Simulation summary

Calculations on ZrTe2 (Pa-3) with PET-MAD-S 1.6 (machine-learned potential) (remark: doubtful: it includes the strain energy of another functional's geometry) yield an E_f of -0.80 eV per atom. Experiment gives ZrTe2 (P-3m1) a formation enthalpy of -294.1 kJ/mol (powder, 298.15 K, fluorine combustion calorimetry).
With rSCAN, we obtain for fluorite-type LuH2 (Fm-3m) (-3% biaxial strain in the (001) plane, other dimensions held) a N(E) within ~0.2 eV of EF of 0.175 states/eV per atom and an average vF of 7.819 10⁵ m/s.
With PBEsol, we obtain for KY2CuS4 (Cmcm) (+0.5% biaxial strain in the (001) plane) a calculated electronic band gap of 0.90 eV.
Calculations on cubic perovskite yttrium orthoaluminate (Pm3̄m) with SCAN yield an electron band mass of 0.47 m_0.
Calculations on Au2CuInSn (P3m1) (-1.5% biaxial strain in the (11-20) plane) with r2SCAN yield a N(E) within ~0.2 eV of EF of 0.288 states/eV per atom, a strain energy Es of 1.466 meV per atom and an average in-plane stress (tensile positive) of -1.043 GPa.
With HSE06@PBE, we obtain for monoclinic Mg₃Be₃Zn₂S₈ (C2/m) (at 4 GPa) a calculated minimum direct energy gap of 2.368 eV.
With PET-MAD-S 1.6 (machine-learned potential), we obtain for monoclinic ordered Ge₀.₅Si₀.₅O₂ (P2₁) a volume per atom of 14.5 Å³/atom.
With PBE, we obtain for tetragonal ordered PbS₀.₅Se₀.₅ (P4/mmm) (ε_[001] = -1%, uniaxial) a volume per atom of 28.3 Å³/atom.
With LAK, we obtain for tetragonal HfCd (P4/nmm) (using the TiCd cell parameters) a calculated electronic band gap of 0.00 eV.
Calculations on orthorhombic WMoC (Pnc2) (ε_[100] = +1%, uniaxial) with r2SCAN yield a first-shell W bond distance (max.) of 2.129 Å and an average lateral strain of -0.282 %.
Calculations on La3In4Ge (I4/mcm) with PBEsol yield a volume per atom of 27.3 Å³/atom.
Calculations on orthorhombic Cd₂Zn₂Se₃Te (Pmm2) (under +2.4% shear between [001] and [010]) with PBE yield a min. optical phonon freq. at Γ (imag. as negative) of 38.37 cm⁻¹.
Calculations on monoclinic Li₂TaSbN₄ (C2/m) with PBE yield an electron band mass of 0.80 m_0.
With PBE, we obtain for cubic NiV₂ (Fm3̄m) a N(E) within ~0.2 eV of EF of 1.943 states/eV per atom and an average vF of 2.312 10⁵ m/s.
With PBEsol, we obtain for rhombohedral Y₂GaAlO₆ (R3) (using the Sc₂GaAlO₆ cell parameters) a calculated electronic band gap of 4.55 eV.
With LDA, we obtain for a freestanding sheet of germanium selenide (uniaxial strain of +3% parallel to the shortest primitive vector, no Poisson relaxation) a hole effective mass (harmonic mean over directions) of 0.172 m_0, a strain energy Es of 6.478 meV per atom and a 2D uniaxial stress σ (positive in tension) of 1.688 N/m.